Calculated properties

Formula; Space group; observed; Method; Result
Ni3Sn-type La3Al; P6_3/mmc; -; r²SCAN; "elastic shear modulus 20.2 GPa; modulus of elasticity in tension 52 GPa"
rock-salt lead polonide; -; volume = 35.77 Å³/atom (diffraction); r²SCAN+rVV10; atomic volume 36.3 Å³/atom
Sr3CaSi4O12; C2; -; r²SCAN; "calculated density 3.76 g/cc; cohesive energy per atom 6.22 eV/atom"
Zr3Ir(112) surface; I-42m; -; r²SCAN; specific surface energy 1.79 J/m^2
MnFe3Si8; P4/mmm; -; r²SCAN; bulk elastic modulus 191 GPa
CaPbTe2; P4/mmm; -; HSE; calculated minimum direct energy gap 1.39 eV
rubidium calcium fluoride; Pm-3m; band gap = 10.8 eV (perovskite, impurity luminescence excitation spectrum); HSE; calculated bandgap energy 8.77 eV
Ni2MnGa(112) surface; I4/mmm; -; r²SCAN; electron work function 4.69 eV
Ge5Te6; R-3m; -; r²SCAN+rVV10; bulk elastic modulus 40 GPa
anti-Ruddlesden-Popper Sr4P2O; -; -; the RPA on formation and cohesion (on r²SCAN's orbitals); "random-phase-approximation (RPA) formation energy -1.77 eV/atom; RPA atomization energy per atom 3.95 eV/atom"
In2SnSe(102) surface; I-42d; -; r²SCAN; specific surface energy 0.43 J/m^2
C15 TaV2; -; "shear modulus = 47.8 GPa (10 K, resonant ultrasound spectroscopy); TaV2 (alloy, Im-3m): Young's modulus = 143.8 GPa (295 K, resonant ultrasound spectroscopy)"; r²SCAN; "elastic shear modulus 32 GPa; modulus of elasticity in tension 91 GPa"